Simulation summary

## ilmenite-type calcium stannate
PBEsol+D3 results
volume: 13.2 Å³/atom
measured: volume 13.29 Å³/atom (diffraction)

## RuCoSi$_2$ [P4/mmm, no. 123]
PBEsol results
volume: 11.4 Å³/atom

## rock-salt zirconium carbide
r2SCAN results
volume: 13.1 Å³/atom
measured: volume 12.98 Å³/atom (298 K, diffraction)

## ordered Si$_{0.5}$Sn$_{0.5}$ [Amm2, no. 38]
SevenNet-l3i5 (machine-learned potential) results
volume: 27.8 Å³/atom

## BiSbAs$_2$O$_8$ [Pm, no. 6]
r2SCAN+D4 results
volume: 14.6 Å³/atom

## trichromium silicide [Fm$\bar{3}$m, no. 225]
PET-OMat-S (machine-learned potential) results
volume: 11.8 Å³/atom
measured: Cr3Si (Pm-3n): volume 11.81 Å³/atom (diffraction)

## BaNi$_2$P$_2$ [I4/mmm, no. 139]
SevenNet-0 (machine-learned potential) results
volume: 18.5 Å³/atom

## Ti3MoW2Se12 [P-62m]
r2SCAN+rVV10 results
volume: 21.4 Å³/atom

## In3P2Sb [I-4m2]
PET-OMat-S (machine-learned potential) results
volume: 29.6 Å³/atom

## BiSbSTe$_2$ [C2/m, no. 12]
PET-OMAD-S+D3(BJ) (machine-learned potential) results
volume: 28.8 Å³/atom

## CaMgSe$_2$ [P4/mmm, no. 123]
SCAN results
volume: 23.5 Å³/atom

## SrAuSi$_3$ [I4mm, no. 107]
SevenNet-l3i5 (machine-learned potential) results
volume: 19.7 Å³/atom

## ordered In$_{0.5}$Al$_{0.5}$P [P$\bar{4}$m2, no. 115]
PBEsol results
volume: 22.8 Å³/atom

## GaAl$_2$SbAs$_2$ [P3m1, no. 156]
PBE results
volume: 25.8 Å³/atom

## α-lithium aluminate
PBEsol results
volume: 8.1 Å³/atom
measured: LiAlO2 (P41212): volume 10.52 Å³/atom (diffraction)

## FeCo$_2$Ni [P4/mmm, no. 123]
PBEsol results
volume: 10.6 Å³/atom

## ordered PbTe$_{0.75}$S$_{0.25}$ [Pm$\bar{3}$m, no. 221]
SevenNet-l3i5 (machine-learned potential) results
volume: 33.7 Å³/atom

## Mg$_4$AsCl$_5$ [P$\bar{6}$2m, no. 189]
SCAN results
volume: 24.7 Å³/atom

## Ca3Au [Pnma]
PET-OMat-S (machine-learned potential) results
volume: 33.0 Å³/atom
measured: volume 33.03 Å³/atom (diffraction)

## ordered Hg$_{0.5}$Zn$_{0.5}$Te [R3m, no. 160]
PBEsol results
volume: 31.0 Å³/atom

## ZrWN2 [P-6m2]
PET-OMAD-S (machine-learned potential) results
volume: 12.5 Å³/atom

## Li$_8$Ag$_4$Bi$_3$Sb [P$\bar{4}$3m, no. 215]
r2SCAN results
volume: 19.2 Å³/atom

## BaSrHfSnO$_6$ [P2/m, no. 10]
PBEsol results
volume: 13.9 Å³/atom

## WMoSi4 [Cmmm]
MACE-MPA-0 (machine-learned potential) results
volume: 13.5 Å³/atom

## dicobalt boride [I4/mcm, no. 140]
PBEsol results
volume: 8.4 Å³/atom
measured: volume 8.85 Å³/atom (diffraction)

## niobium-tin [Pm$\bar{3}$m, no. 221]
PET-OMat-S (machine-learned potential) results
volume: 19.0 Å³/atom
measured: Nb3Sn (Pm-3n): volume 18.64 Å³/atom (diffraction)

## Ta$_5$VN$_6$ [P$\bar{6}$, no. 174]
BLYP results
volume: 11.6 Å³/atom

## Na4SeS5 [Cm]
r2SCAN+rVV10 results
volume: 21.0 Å³/atom

## RuNiGeSi [Pmn2$_1$, no. 31]
PBEsol results
volume: 13.3 Å³/atom

## Mo$_4$AlCrN$_6$ [R3, no. 146]
PBE results
volume: 9.6 Å³/atom

## LaBiPb2 [P4/mmm]
MACE-MPA-0 (machine-learned potential) results
volume: 31.1 Å³/atom

## strontium aluminum niobate [P4/mmm, no. 123]
PBEsol results
volume: 11.9 Å³/atom